{"compound": "Ba5Bi5In4", "space_group": "No. 104", "method": "r2SCAN+rVV10", "ρ_calc [g cm⁻³]": 7.15, "ΔE vs. competing phases [meV per atom]": 9, "cohesive energy of the solid [eV atom⁻¹]": 3.31, "N(EF) [per eV per atom]": 0.61}
{"compound": "Cd4SeS3", "space_group": "Pmn21", "method": "Boltzmann equation in r2SCAN+rVV10", "relative coherence contribution to the lattice thermal conductivity at 300 K (BTE, r2SCAN) [%]": 2.54, "lattice thermal conductivity anisotropy ratio κ_max/κ_min at 300 K (BTE, r2SCAN)": 1.06, "smallest eigenvalue of the κL tensor at 300 K (r2SCAN-BTE) [W/(m·K)]": 5.62, "mean relative phonon linewidth at 300 K (BTE, r2SCAN) [%]": 1.60, "average lattice thermal conductivity at 300 K (r2SCAN+rVV10) [W/(m·K)]": 5.8}
{"compound": "In2Mg3S6", "space_group": "No. 146", "method": "r²SCAN", "shear modulus of elasticity [GPa]": 17, "Young's modulus (Y) [GPa]": 45}
{"compound": "double perovskite Ba2InO6Sb", "method": "a photodiode's simulation (drift-diffusion, with HSE06's gap and AMSET on r2SCAN's bands)", "photodiode 3 dB bandwidth [GHz]": 6.29, "product of 3 dB bandwidth and QE [GHz]": 6.29, "photocurrent density at saturation [A/cm²]": 556.3, "QE at 248 nm [%]": 100}
{"compound": "K2O4Se", "space_group": "No. 14", "method": "r2SCAN+rVV10", "volume [Å³/atom]": 14.9, "experiment": "K2O4Se (Pnma): volume = 17.19 Å³/atom (diffraction)"}
{"compound": "CaCu2In", "space_group": "No. 225", "method": "r²SCAN", "plasma frequency anisotropy ωp,mid/ωp,max along the principal axes": 1, "fraction of incident solar radiation absorbed by a flat surface [%]": 26, "visible light transmittance of a film 200 nm thick [%]": 0.00, "−ε1/ε2 at 555 nm": 1.58, "optical reflectivity at a wavelength of 555 nm [%]": 75, "ΔR between polarizations at 555 nm [points]": 0}
{"compound": "In2S", "space_group": "No. 166", "system": "(0001) surface plane", "method": "r2SCAN+rVV10", "electron work function [eV]": 3.79}
{"compound": "CoO5RuSr", "space_group": "No. 15", "method": "r²SCAN", "E_form [eV atom⁻¹]": -1.75}
{"compound": "C3TiV2", "space_group": "No. 164", "system": "spin-orbit: if heavy", "method": "r²SCAN", "phonon-limited resistivity at 300 K along the most conductive direction (r2SCAN, with any spin-orbit correction) [micro-ohm cm]": 47.61, "ρ_max/ρ_min over directions (r2SCAN, SOC-corrected where applicable)": 1.10, "phonon-limited resistivity at 77 K from the Ziman formula (r2SCAN, including any spin-orbit correction) [micro-ohm cm]": 4.23, "r2SCAN phonon-limited temperature coefficient of resistivity α at 300 K with any correction for spin-orbit coupling [% per K]": 0.430, "electron transport relaxation time τtr at 300 K (Drude model, r2SCAN, incl. any SOC correction) [fs]": 5.5, "Drude plasma energy at the r2SCAN level, with any correction for the spin-orbit interaction [eV]": 4.25}
{"compound": "Ni4Sb3Te5", "space_group": "R3", "system": "compare: mixture", "method": "RPBE", "V0 (RPBE) [Å³/atom]": 22.27, "ΔEf (RPBE) [eV atom⁻¹]": -0.151}
{"compound": "GeN2Sc3", "space_group": "No. 194", "method": "Boltzmann equation in r2SCAN", "remark": "without scattering by electrons; metallic, and in good metals electrons carry most of the heat; the lattice part leaves out scattering by electrons, so may be too high", "r²SCAN Wiedemann-Franz electronic thermal conductivity κel at 300 K [W/(m·K)]": 22.00, "lattice thermal conductivity anisotropy κ_max/κ_min at 300 K (r2SCAN)": 1.42, "r2SCAN phonon thermal conductivity κph in the direction of poorest heat conduction at 300 K [W/(m·K)]": 5.76, "directionally averaged lattice thermal conductivity κL at 300 K from the r2SCAN phonon BTE [W/(m·K)]": 7.39}
{"compound": "CoLa3Zn", "space_group": "No. 12", "method": "GGA-PBEsol", "intrinsic (phonon-limited) resistivity along the easy transport direction at 300 K [micro-ohm cm]": 109.02, "ratio of the largest to the smallest principal resistivity": 1.55, "electron-phonon resistivity at 77 K in the Ziman approximation [micro-ohm cm]": 30.18, "relative temperature coefficient of the electron-phonon resistivity, d(ln ρ)/dT, at 300 K [% per K]": 0.341, "τ_Drude(300 K) [fs]": 6.0, "plasma frequency (PBEsol) [eV]": 2.44}